Compound; Symmetry; System; Theory; Remark; Calculated E_gap [eV]; experimental value
PbGe2SiSe5; #8; -; PBE0@PBE; -; 1.1; -
CrSb; #194; external pressure of 7.5 GPa; PW91; -; 0.0; CrSb (P63/mmc) at ambient pressure: band gap = 0 eV (metallic, no gap)
ordered K0.6Na0.4Cl; #71; +1% uniaxial strain parallel to [010]; HSE06@PBE; -; 6.4; -
W4HfSi7; #38; external pressure of 4 GPa; vdW-DF-cx; -; 0.0; -
TaNb3O8; C2/m; -2% uniaxial strain along [100]; GGA-PBE; -; 0.0; -
ordered W0.5Mo0.5SSe; #156; (0001)-plane biaxial strain: +4.5%; PBE0@PBE; -; 1.4; W0.5Mo0.5SSe (alloy, P63/mmc): optical gap = 1.74 eV (nanostructure, UV-Vis absorbance)
Sn3SO6; #63; same cell size and shape as Pb3SO6; HSE06@PBE; -; 3.7; -
rutile SnO2; #136; (001)-plane biaxial strain: +2%; HSE06@PBE; -; 2.6; SnO2 (P42/mnm): band gap = 3.7 eV (n-type)
ordered Cd0.5Zn0.5S0.75Se0.25; #156; -; GW (G₀W₀@PBE); -; 1.6; -
Tl2SnCl6; #225; (001)-plane biaxial strain: -1.2%; GLLB-SC; -; 4.3; -
4H-SnS2; -; -; PBE+D3(BJ)+SOC; -; 1.1; band gap = 2.22 eV (4-layer polytype, optical absorption)
ordered Sn0.75Ge0.25O2; #12; -; PBE0@PBE; -; 3.0; -
Hf3ZrO8; P-42m; -3.6% biaxial strain in the (001) plane; GW (G₀W₀@PBEsol); -; 6.0; -
pyrite PtP2; -; -; HSE06@PBE; -; 1.7; -
ordered In0.8Al0.2As; #8; uniaxial [010] strain of +3%, laterally clamped; vdW-DF-cx; -; 0.0; -
LiRh; #187; same cell size and shape as LiPt; GGA-PBEsol; -; 0.0; unstrained LiRh (P-6m2): band gap = 0 eV (a metal, no gap)
AlGaAs2; P-4m2; +0.8% biaxial strain in the (001) plane; GGA-PBE; -; 0.7; -
Rb2CdSe2O6; #166; -; revTPSS; -; 4.0; band gap = 4.75 eV (powder, UV-vis diffuse reflectance)
Pb2TiNbSe6; #164; -; PW91; -; 0.0; -
YTlOSe; #25; ε_biax = +1.6% in the (010) plane, all other strains zero; GGA-PBEsol; -; 0.6; -
ZrRuN2; #166; -; GGA-PBEsol; -; 0.4; -
ZrTi3O8; P-4m2; -; GGA-PBEsol; -; 2.1; -
GeBi2Te4; -; sheet, +1% uniaxial strain along a shortest lattice vector; HSE; doubtful: the k-points may have missed a band edge, or a crossing of bands; 1.3; -
Co2Ni5Al7; P2/m; -1.2% biaxial strain in the (010) plane; LDA; -; 0.0; -